DFT results

Q: What does rVV10 give for Ta2TiIr [Fm-3m]?
A: The min. optical phonon freq. at Γ (imag. as negative) is 146.8 cm^-1.

Task: estimate the HSE result for AuIn2Ga [R3m].
Answer: N(E) within ~0.2 eV of EF 0.304 states/eV per atom and ⟨vF⟩ 12.30 10⁵ m/s

Q: What does GGA-PBEsol give for ordered In1.5Al0.5O3 [P-6m2]?
A: The E_f is -1.94 eV atom⁻¹.

Task: estimate the GGA-PBEsol result for LiNbSe3 [R3c].
Answer: E_f -0.76 eV atom⁻¹

Q: What does DFT-LDA give for Pd2AgZn [Fm-3m] (at 12 GPa)?
A: The N(E) within ~0.2 eV of EF is 0.181 states/eV per atom and the ⟨vF⟩ is 9.773 10⁵ m/s.

Task: estimate the GGA-PBEsol result for SrAuSb [P-6m2].
Answer: C13 20.75 GPa, C33 67.60 GPa, C44 19.52 GPa, polycrystalline Poisson's ratio ν (Hill average) 0.294, vL (polycrystal) 3.337 km/s and shear sound speed (polycrystalline) 1.804 km/s

Q: What does HSE give for Hf2InO [R3m]?
A: The E_f is -1.22 eV atom⁻¹.

Task: estimate the SCAN result for ZrW2Mo2C5 [P3m1].
Answer: N(E) within ~0.2 eV of EF 0.355 states/eV per atom

Q: What does GGA-PBEsol give for CaIr2BP [I4mm]?
A: The mean atomic volume is 14.4 Å³ per atom.

Task: estimate the DFT-LDA result for NbV2Si6 [C222].
Answer: N(E) within ~0.2 eV of EF 0.507 states/eV per atom

Task: estimate the GGA-PBEsol result for Au2CrO2 [P-3m1] (+0.5% equibiaxial strain in (0001)) (remark: without LO-TO splitting).
Answer: highest optical phonon frequency at Γ 552 cm^-1

Q: What does r²SCAN give for ZnSeF [C2] (+0.8% equibiaxial strain in (001))?
A: The mean atomic volume is 21.3 Å³ per atom.

Task: estimate the HSE result for LaGaSe2 [P21] (remark: without LO-TO splitting).
Answer: highest optical phonon frequency at Γ 230 cm^-1

Task: estimate the r²SCAN result for LaAgSb2 [P4/nmm].
Answer: N(E) within ~0.2 eV of EF 0.203 states/eV per atom

Task: estimate the GGA-PBEsol result for ordered HgSe0.6Te0.4 [Imm2].
Answer: E_f -0.18 eV atom⁻¹

Q: What does r²SCAN give for Ba2ZrS2Te2 [I4/mmm]?
A: The E_f is -2.04 eV atom⁻¹.

Task: estimate the r2SCAN+D3(BJ)-ATM result for MgSiS3 [R-3].
Answer: E_f -1.06 eV atom⁻¹

Q: What does PET-OMAD-S (machine-learned potential) give for InB4PSb2As2 [P1]?
A: The mean atomic volume is 16.9 Å³ per atom.

Task: estimate the DFT-LDA result for ordered Hf0.5Zr0.5TaSi [I4mm].
Answer: E_f -0.73 eV atom⁻¹

Q: What does PET-OMAD-S (machine-learned potential) give for ordered Hf1.5Zr0.5TaN3 [C2]?
A: The E_f is -1.67 eV atom⁻¹.

Q: What does r²SCAN give for manganese monogermanide [P213]?
A: The N(E) within ~0.2 eV of EF is 0.491 states/eV per atom, the near-EF spin polarization is -15.39 % and the largest local spin magnetic moment μ_spin is 2.853 μ_B.
Measurements on MnGe (P213) find an ordered moment of 1.83 μB (B20 cubic, for Mn, 10 K, neutron powder diffraction).

Q: What does GW (G0W0@PBE) give for CClN [Pmmn]?
A: The theoretical Eg^dir is 9.177 eV.

Q: What does GFN1-xTB (tight binding) give for SnSi5 [I-4m2] (remark: without LO-TO splitting)?
A: The highest optical phonon frequency at Γ is 454 cm^-1.

Q: What does GGA-PBEsol give for MnCo3Ni [Cm] (remark: doubtful)?
A: The mass density is 9.322 g/cc, the average nearest-neighbor distance is 2.432 Å, the a-axis length is 7.738 Å, the length of lattice vector b is 3.443 Å, the c-axis lattice parameter is 5.469 Å and the β (conventional cell) is 134.8 °.

Q: What does GGA-PBEsol give for RbZn4P2As [P4/mmm]?
A: The C33 is 56.00 GPa, the C44 is 14.95 GPa, the polycrystalline Poisson's ratio ν (Hill average) is 0.266, the vL (polycrystal) is 3.795 km/s, the shear sound speed (polycrystalline) is 2.143 km/s and the elastic Debye temperature θD is 258.4 K.

Task: estimate the SevenNet-l3i5 (machine-learned potential) result for Y2Ge2O7 [C2/m].
Answer: E_f -2.60 eV atom⁻¹

Task: estimate the GGA-PBEsol result for NaMgP [P4/nmm].
Answer: theoretical band-gap energy 1.62 eV

Task: estimate the GGA-PBEsol result for Ca3SSe2 [Immm] (remark: without LO-TO splitting).
Answer: highest optical phonon frequency at Γ 229 cm^-1

Q: What does r2SCAN+rVV10 give for ZnGe4O9 [C2]?
A: The theoretical Eg^dir is 2.994 eV.

Q: What does DD-r2SCANH give for Sr2HfSnO6 [C2/m]?
A: The theoretical band-gap energy is 7.18 eV.

Task: estimate the r²SCAN result for Mg5ZnO6 [P-3m1].
Answer: mean atomic volume 9.3 Å³ per atom

Q: What does HSE give for MgCdTe2 [P-4m2]?
A: The theoretical band-gap energy is 2.31 eV.